{"compound": "monoclinic MnAu6Li", "space_group": "No. 12", "method": "DFT (PBEsol)", "density of electronic states g(E) within roughly 0.2 eV on either side of the Fermi level [states/eV per atom]": 0.343, "spin polarization near the Fermi level [%]": -23.06, "maximum local spin moment [μB]": 4.021}
{"compound": "TmMn2Ge2", "space_group": "I4/mmm", "method": "LDA (VWN)", "density of electronic states g(E) within roughly 0.2 eV on either side of the Fermi level [states/eV per atom]": 4.411, "spin polarization near the Fermi level [%]": 1.15, "maximum local spin moment [μB]": 1.930, "observed": "ordered moment = 6.63 μB (polycrystal, for Tm, 2 K, neutron powder diffraction)"}